Calculated properties

cubic manganese(II) selenide (Pa-3) by r²SCAN -> atomic volume 22.8 Å³ per atom; vs experiment: MnSe (P63mc): volume = 24.70 Å³/atom (diffraction)
tetragonal RbLaF4 (I41/amd) by r²SCAN -> atomic volume 18.1 Å³ per atom; vs experiment: RbLaF4 (Pnma): volume = 16.84 Å³/atom (295 K, diffraction)
tetragonal Li4BaTe3 (P4/mmm) by PBEsol -> atomic volume 25.5 Å³ per atom
tetragonal CdAs (P42/mnm) by r²SCAN -> atomic volume 26.8 Å³ per atom
CsAgSe (P63/mmc) by PBE -> atomic volume 33.6 Å³ per atom
orthorhombic beryllium carbonate (Ama2) by PBE0 -> atomic volume 10.2 Å³ per atom
rhombohedral RbCrO2 (R-3m) by r2SCAN+rVV10 -> atomic volume 12.8 Å³ per atom
monoclinic Mo2SiSe6 (P2) by r2SCAN+D4 -> atomic volume 26.2 Å³ per atom
cubic LiTl2GaF6 (Fm-3m) by PBE -> atomic volume 14.7 Å³ per atom
orthorhombic LuFeAl2 (Cmcm) by r²SCAN -> atomic volume 17.4 Å³ per atom
Sr2FeOsO6 (Fm-3m) by r²SCAN -> atomic volume 12.2 Å³ per atom
VNiAs (Pnma) by r²SCAN -> atomic volume 13.2 Å³ per atom
tetragonal potassium hexachloroniobate(IV) (P4/mnc) by r2SCAN+rVV10 -> atomic volume 26.3 Å³ per atom
trigonal calcium acetylide (P3121) by r²SCAN -> atomic volume 16.4 Å³ per atom; vs experiment: CaC2 (P-1): volume = 16.32 Å³/atom (diffraction)
trigonal SmZn3N3 (P3m1) by r²SCAN -> atomic volume 14.2 Å³ per atom
monoclinic TlYI4 (C2/c) by r²SCAN -> atomic volume 46.6 Å³ per atom
tetragonal Mn3Fe5As4 (P4mm) by r²SCAN -> atomic volume 14.4 Å³ per atom
tetragonal BaZnBr4 (I41/a) by r2SCAN+rVV10 -> atomic volume 32.1 Å³ per atom
tetragonal KCdAs (P4/nmm) by PBE -> atomic volume 28.4 Å³ per atom
hexagonal CeNi4B (P6/mmm) by r²SCAN -> atomic volume 12.3 Å³ per atom
tetragonal indium monofluoride (P4/nmm) by r2SCAN+rVV10 -> atomic volume 18.6 Å³ per atom
orthorhombic Rb4Mg2FeCl11 (Amm2) by r2SCAN+U+rVV10 -> atomic volume 27.4 Å³ per atom
monoclinic BeB11C3 (Cm) by r²SCAN -> atomic volume 7.1 Å³ per atom
rhombohedral BiCdO3 (R3) by r2SCAN+D4 -> atomic volume 14.3 Å³ per atom